RPBE run on KBaB5O9 [#14] finished: lattice constant a = 6.817 Å, lattice constant b = 14.962 Å, lattice constant c = 8.853 Å, cell angle β = 104.17 degrees
vdW-DF2 run on β-iron monoboride [#62] finished: lattice constant a = 5.568 Å, lattice constant b = 2.960 Å, lattice constant c = 4.049 Å [experiment: a = 5.505 Å (powder XRD, on the paper's own axes)]
SCAN run on Zr3Al [Pm-3m] finished: lattice constant a = 4.376 Å [experiment: a = 4.372 Å (Cu3Au type)]
DFT-PBE run on BaMn2P2 [#139] finished: lattice constant a = 3.946 Å, lattice constant c = 12.840 Å [experiment: a = 4.038, c = 13.065 Å (ThCr2Si2-type tetragonal, 300 K, powder XRD)]
r2SCAN+rVV10 run on Heusler Ru2MnGa finished: lattice constant a = 5.940 Å [experiment: a = 5.992 Å (L21, 298 K)]
r2SCAN-L run on pyrite-type nickel diselenide finished: lattice constant a = 5.953 Å [experiment: a = 5.96 Å (powder)]
vdW-DF3-opt2 run on orthorhombic germanium(IV) sulfide finished: lattice constant a = 11.813 Å, lattice constant b = 22.574 Å, lattice constant c = 6.813 Å [experiment: a = 11.66, b = 22.34, c = 6.86 Å (diffraction, on the paper's own axes)]
rev-vdW-DF2 run on B2 PdIn finished: lattice constant a = 3.278 Å [experiment: a = 3.249 Å (B2)]